First-principles data

formula, symmetry, case, method, result, measured
triclinic ordered SnS1.25Se0.75, P1, "Se-site I (I_Se) (site 1 of 3), substituted fraction x = 1/6", PBE+D3(BJ), lattice constant a 3.749 Å; lattice parameter b 6.501 Å; c-axis lattice parameter 12.51 Å; average distance from the dopant site to its 3 nearest neighbors 3.033 Å; relative change in volume per atom 2.786 %, -
face-centered tetragonal In, -, "substitutional Ga (Ga_In), 12.5% Ga doping", PBE, lattice constant a 3.399 Å; c-axis lattice parameter 4.569 Å; average distance from the dopant site to its 12 nearest neighbors 3.343 Å; relative change in volume per atom -3.624 %, -
Ga3AsSb2, I-4m2, "Si substituting for As, 1 in 5", r2SCAN, lattice constant a 4.230 Å; c-axis lattice parameter 17.86 Å; average distance from the dopant site to its 4 nearest neighbors 2.435 Å; relative change in volume per atom -0.437 %, -
Ag2Se, Cmcm, -, LDA, lattice constant a 4.503 Å; lattice parameter b 7.796 Å; c-axis lattice parameter 7.101 Å; theoretical density 7.852 g/cm3; average distance from each atom to its closest neighbor 2.516 Å; minimum nearest-neighbour distance 2.482 Å, "Ag2Se (α, orthorhombic, P212121): density 8.25 g/cm³ (pycnometric)"
rhombohedral CdP2SnS6, R-3, -, rev-vdW-DF2, lattice constant a 6.427 Å; c-axis lattice parameter 38.70 Å; theoretical density 3.494 g/cm3; average distance from each atom to its closest neighbor 2.199 Å; mean interlayer d-spacing 6.450 Å, -
rutile TiO2, -, "O-site Cl (Cl_O), substituted fraction x = 1/16", PBE, lattice constant a 4.748 Å; c-axis lattice parameter 3.001 Å; average distance from the dopant site to its 3 nearest neighbors 2.405 Å; relative change in volume per atom 5.407 %, -
rhombohedral Sr2NCl, R-3m, "(0001) biaxial strain, ε∥ = +1%", PBEsol, lattice constant a 3.892 Å; c-axis lattice parameter 20.82 Å, "unstrained Sr2NCl (R-3m): a = 3.889, c = 20.898 Å (powder diffraction)"
orthorhombic PtGe2, Pnnm, -, PBE, lattice constant a 5.830 Å; lattice parameter b 6.267 Å; c-axis lattice parameter 2.991 Å; theoretical density 10.34 g/cm3; average distance from each atom to its closest neighbor 2.533 Å; minimum nearest-neighbour distance 2.533 Å, "a = 5.779, b = 6.197, c = 2.914 Å (diffraction, on the paper's own axes)"
monoclinic PdSeS, P21/c, "Pd-site Ir (Ir_Pd) (site 2 of 2), 12.5% Ir doping", PBEsol, lattice constant a 5.847 Å; lattice parameter b 5.757 Å; c-axis lattice parameter 6.548 Å; average distance from the dopant site to its 4 nearest neighbors 2.400 Å; relative change in volume per atom -7.303 %, -
trigonal ZrMoS3Te, P3m1, -, PBE+D3(BJ), lattice constant a 3.431 Å; c-axis lattice parameter 24.57 Å, -
trigonal Bi3Te2S, P-3m1, "S-site B (B_S), 16.7% B doping", PBE+D3(BJ), lattice constant a 4.274 Å; c-axis lattice parameter 23.29 Å; average distance from the dopant site to its 3 nearest neighbors 2.475 Å; relative change in volume per atom -1.235 %, -
tetragonal ordered Ge0.5Si0.5C, P-4m2, -, r2SCAN, lattice constant a 3.156 Å; c-axis lattice parameter 4.457 Å, -
orthorhombic GaN, Cmc21, "(11-20) biaxial strain, ε∥ = -1.2%", PBEsol, lattice constant a 3.208 Å; lattice parameter b 5.444 Å; c-axis lattice parameter 5.121 Å, -
tetragonal PtAu, P4/mmm, -, PBE, lattice constant a 2.847 Å; c-axis lattice parameter 4.157 Å; theoretical density 19.32 g/cm3; average distance from each atom to its closest neighbor 2.847 Å; minimum nearest-neighbour distance 2.847 Å, -
trigonal Nb2WCN2, P3m1, -, PBEsol, lattice constant a 2.924 Å; c-axis lattice parameter 8.566 Å, -
Hf3Sb2S3, P-62m, -, PBEsol, lattice constant a 7.211 Å; c-axis lattice parameter 3.937 Å; theoretical density 8.198 g/cm3; average distance from each atom to its closest neighbor 2.594 Å; minimum nearest-neighbour distance 2.467 Å, -